At the WC level, CsLaS2 (R3m) shows a V/N of 32 A^3/atom.
At the PET-OMAD-S (machine-learned potential) level, B2 CsI (at 1 GPa) shows a V/N of 43 A^3/atom. When CsI (Pm-3m) at ambient pressure is measured, the volume is 47.62 Å³/atom (diffraction).
At the r2SCAN+SOC level, BaCuAlSi2 (I-4m2) (+0.8% uniaxial strain along [001]) shows a V/N of 20 A^3/atom.
At the vdW-DF-cx level, SnGeSe2 (Cm) shows a formation energy from the elements of -0.4 eV per atom.